Simulation summary

At the DFT-r2SCAN level, KAl2NbO6 (C2/m) shows a formation energy of -2.81 eV per atom.
At the DFT (LDA) level, FeLuOY2 (P4/mmm, tetragonal) (at p = 15 GPa) shows a calculated band gap of 0.00 eV.
According to DFT-r2SCAN, Cd2Zn3Te5 (I-4m2) has a mean electron effective mass of 0.10 electron masses.
According to DFT-PBEsol, BaLi2Pd (R-3m, rhombohedral) (at the lattice parameters of BaPdAg2) has a resistivity times mean free path, ρλ (in the basal plane) of 24.42 10⁻¹⁶ Ω m² and a resistivity times mean free path, ρλ (along c) of 29.20 10⁻¹⁶ Ω m².
At the DFT-PBEsol level, Ge3Sn3S2Se4 (P-3m1) shows an elastic constant C44 of 59.23 GPa, a Poisson's ratio (Hill average) of 0.252, a longitudinal speed of sound in a polycrystal of 4.353 km/s, a transverse speed of sound in a polycrystal of 2.505 km/s and an elastic Debye temperature of 291.6 K.
At the vdW-DF3-opt2 level, HfMo3S6Te2 (P3m1, trigonal) shows a formation energy of -0.90 eV per atom.
At the DFT-r2SCAN level, Cl4CsKPd (Pmmm, orthorhombic) shows a lowest optical phonon at the zone centre (negative if imaginary) of 57.02 cm⁻¹, a mean electronic relative permittivity of 2.589 and a long-wavelength refractive index (mean over directions) of 1.609.
At the SevenNet-0 (machine-learned potential) level, LiNO3 (R32) shows a volume of 10.6 Å³ per atom.
According to DFT-HSE06, Cu3Au-type Ni3Sn has a density of states within about 0.2 eV of the Fermi level of 0.427 states/eV per atom and a mean Fermi velocity of 2.331 10⁵ m/s.
At the r²SCAN+D3(BJ) level, InS3Sn (P-31m, trigonal) shows a lattice constant a of 6.497 Å, a lattice constant c of 6.717 Å, a density of 4.459 g/cm³ and a mean distance to the nearest neighbour of 2.473 Å.
According to DFT-r2SCAN, ordered Mg0.5Hg0.5S0.25Se0.75 (P3m1, trigonal) has a calculated smallest direct gap of 0.564 eV.
According to r²SCAN+rVV10, scheelite-type CaMoO4 (I4_1/a, tetragonal) (uniaxial [001] strain of -1%) has a volume of 12.7 Å³ per atom. Experimentally, unstrained CaMoO4 (I41/a) has a volume of 12.98 Å³/atom (diffraction).
According to DFT-HSE06, Cl2CsHfI4Rb (Cm, monoclinic) has a hole mass (harmonic mean over directions) of 1.443 m_e, a highest zone-centre vibration of the computed cell of 290.0 cm⁻¹ and an energy of mixing from Rb2HfCl2I4 and Cs2HfCl2I4 in the C2/m structure of 0.979 meV/atom.
According to DFT-HSE06, PbCl2-type CaF2 has a lattice constant a of 5.961 Å, a lattice constant b of 3.608 Å, a lattice constant c of 7.015 Å, a density of 3.438 g/cm³ and a mean distance to the nearest neighbour of 2.317 Å. In the lab, it shows a = 6.018, b = 3.614, c = 7.023 Å (single crystal, single-crystal X-ray diffraction, on the paper's own axes). In the lab, CaF2 (Fm-3m) shows a density of 3.18 g/cm³ (natural).
According to DFT-HSE06, CdN2W (P6_3mc, hexagonal) has a calculated band gap of 0.00 eV.
At the DFT-PBEsol level, AuTa5 (P2/m, monoclinic) shows a volume of 17.4 Å³ per atom.